Crystal & Symmetry & Case & Functional & Cell volume per atom [Å^3/atom] & experimental value \\
\hline
Al₂In₄P₃As₃ & Cm & - & PBEsol & 25 & - \\
α-quartz SiO₂ & P3₂21 & under 6 GPa & non-SCC DFTB (tight binding) & 11 & SiO2 (P3121) at ambient pressure: volume 12.58 Å³/atom (diffraction) \\
CuMnCs₂I₆ & P3̄m1 & - & PBE & 40 & - \\
Nb2AsP & Imm2 & +1.5% uniaxial strain along [001] & PBE & 17 & - \\
AuKSeO₆ & P312 & - & PBEsol+D3 & 15 & - \\
Rb2PtC2 & P-3m1 & - & r2SCAN & 26 & volume 26.08 Å³/atom (diffraction) \\
ZnPbSeTe & Fmmm & - & PET-OMat-S (machine-learned potential) & 30 & - \\
BiCuH₄ & R3̄m & - & r2SCAN & 10 & - \\
SbInSeTe₂ & R3m & - & LDA & 29 & - \\
ST12 C & - & - & non-SCC DFTB (tight binding) & 6 & C (Fd-3m): volume 5.67 Å³/atom (293 K, diffraction) \\
Zr₂BaPbO₆ & P4/mmm & - & PBE & 15 & - \\
rock-salt AlN & - & - & PET-MAD-S 1.6+D3(BJ) (machine-learned potential) & 8 & AlN (P63mc): volume 10.43 Å³/atom (diffraction) \\